Simulation summary

1. C24H12Cl4N4O2S8 [P-1], at 3 GPa: rVV10 volume per atom 11.3 Å³/atom [lab value: C24H12Cl4N4O2S8 (P-1) at ambient pressure: volume = 13.26 Å³/atom (293 K, diffraction)]
2. ordered In0.5Al0.5Te [No. 166]: WC DOS near EF (about ±0.2 eV) 0.198 states/eV per atom, average vF 6.900 10⁵ m/s